Calculations on MoReP₂Cl₂ in P6̄m2 (at 3 GPa) with PBE+D3(BJ) yield a mean atomic volume of 15.8 Å3/atom.
With GGA-PBE, we obtain for β-FeB in Pnma (-1% biaxial strain in the (001) plane) a mean atomic volume of 7.9 Å3/atom. Measurements on unstrained FeB (Pnma) find a volume of 8.23 Å³/atom (300 K, diffraction).
With PET-MAD-S 1.6 (machine-learned potential), we obtain for GaAlN2 in Cm a mean atomic volume of 10.9 Å3/atom.
With PET-OMat-S+D3(BJ) (machine-learned potential), we obtain for BiSb₃Se₆ in R3m (-1.5% biaxial strain in the (0001) plane) a mean atomic volume of 26.6 Å3/atom.
With GGA-PBE, we obtain for Al₂InN₃ in P3̄m1 (-1% biaxial strain in the (0001) plane) a mean atomic volume of 9.8 Å3/atom.
With PET-MAD-S 1.6+D3(BJ) (machine-learned potential), we obtain for ordered Mg₀.₂Hg₀.₈S in I4̄ a mean atomic volume of 25.0 Å3/atom.
With WC, we obtain for RbLiNb2O6 in R3 a mean atomic volume of 16.2 Å3/atom.
With GGA-PBEsol, we obtain for ordered ZnS₀.₅Se₀.₅ in P4̄m2 a mean atomic volume of 20.7 Å3/atom.
Calculations on Mg₅In in P6̄2m (-1.5% uniaxial strain along [0001]) with LDA yield a mean atomic volume of 22.2 Å3/atom.
With PET-MAD-S 1.6 (machine-learned potential), we obtain for ZnTlGaO4 in R3m (at 3 GPa) a mean atomic volume of 12.0 Å3/atom.
Calculations on Mo₃SnS₈ in Imm2 with PBE+D3(BJ) yield a mean atomic volume of 18.6 Å3/atom.
With PET-MAD-S 1.6 (machine-learned potential), we obtain for ordered Si₀.₂₅Ge₀.₇₅O₂ in C2 (-1.6% biaxial strain in the (010) plane) a mean atomic volume of 14.2 Å3/atom.
Calculations on AlPO₄ in I4̄ with SevenNet-0 (machine-learned potential) yield a mean atomic volume of 16.2 Å3/atom. In experiments on AlPO4 (P3221), the volume is 12.88 Å³/atom (298 K, diffraction).
With GGA-PBE, we obtain for W4Ag in Fmmm (-1.2% biaxial strain in the (001) plane) a mean atomic volume of 16.2 Å3/atom.
Calculations on Ca₅OSe₄ in I4/mmm (at 2 GPa) with GGA-PBEsol yield a mean atomic volume of 22.5 Å3/atom.
With MACE-MPA-0 (machine-learned potential), we obtain for InScO₃ in P6₃/mmc a mean atomic volume of 13.2 Å3/atom.
Calculations on HfMoN2 in P3m1 with GGA-PBEsol yield a mean atomic volume of 10.7 Å3/atom.
With GGA-PBE, we obtain for TaNb3Co8 in R3m (-0.8% uniaxial strain along [0001]) a mean atomic volume of 12.6 Å3/atom.
Calculations on HfSiO₄ in F4̄3m with PBEsol+U yield a mean atomic volume of 23.0 Å3/atom. In experiments on HfSiO4 (I41/amd), the volume is 10.73 Å³/atom (diffraction).
Calculations on Pb₂TiSnO₆ in Pmm2 with GGA-PBEsol yield a mean atomic volume of 13.2 Å3/atom.
With r²SCAN, we obtain for Li3Fe3PdO8 in R-3m (-1.6% biaxial strain in the (0001) plane) a mean atomic volume of 9.6 Å3/atom.
Calculations on K₂SeBr₆ in Fm3̄m (+1% uniaxial strain along [110]) with GGA-PBE yield a mean atomic volume of 34.1 Å3/atom. In the lab, unstrained K2SeBr6 (Fm-3m) shows a volume of 30.91 Å³/atom (diffraction).
With GGA-PBEsol, we obtain for ordered Sn₀.₂₅Si₀.₂₅Ge₀.₅ in Pmm2 (-2% biaxial strain in the (010) plane) a mean atomic volume of 24.2 Å3/atom.
With rigid-ion Morse (force field), we obtain for Ba3ZrTi2O9 in P4/mmm (+3% biaxial strain in the (100) plane) a mean atomic volume of 14.1 Å3/atom.
Calculations on Pd₃CuSn₄ in P3̄m1 with GGA-PBE yield a mean atomic volume of 20.4 Å3/atom.
With GGA-PBE, we obtain for GaAlAsSb in P3m1 (+0.8% biaxial strain in the (0001) plane) a mean atomic volume of 27.0 Å3/atom.
Calculations on ordered In₀.₅Ga₀.₅As in P3m1 (-1.6% biaxial strain in the (0001) plane) with r²SCAN yield a mean atomic volume of 25.0 Å3/atom.
Calculations on L12 Pt₃Sn with LAK yield a mean atomic volume of 17.0 Å3/atom. In the lab, Pt3Sn (Pm-3m) shows a volume of 16.00 Å³/atom (diffraction).
With MACE-MPA-0 (machine-learned potential), we obtain for Al₃P₂As in P3̄m1 a mean atomic volume of 16.9 Å3/atom.
With PET-MAD-S 1.6 (machine-learned potential), we obtain for TiPdAlAs in Pmn2₁ a mean atomic volume of 17.0 Å3/atom.
Calculations on GaAlO₃ in Pm3̄m with GGA-PBE yield a mean atomic volume of 9.9 Å3/atom.
Calculations on 2H-SiC in P6₃mc with LDA yield a mean atomic volume of 10.2 Å3/atom. Experiment gives it a volume of 10.34 Å³/atom (diffraction).